Calculated properties

The neutral In(Rh) defect in Ca₂RhIn₃ in R-3m (24-atom cell, chemical potentials of the pure elements) was studied in DFT-r2SCAN (remark: doubtful: the cell, or its vacuum, may be too small for this result), where its defect formation energy equals 0.5 eV.
Within DFT-HSE06, the Ni(P) defect in Zn₂PN₃ in Cmc2₁ (25% Ni doping) is found to have a calculated widest gap near the Fermi level of 2.032 eV, a calculated gap between filled and empty levels of 0.686 eV, a net spin moment of the cell of 1 μB and a largest spin moment on one atom of 0.878 μB. In experiments on undoped Zn2PN3 (Cmc21), the band gap is 4.2 eV (powder, N K-edge X-ray emission and absorption spectroscopy).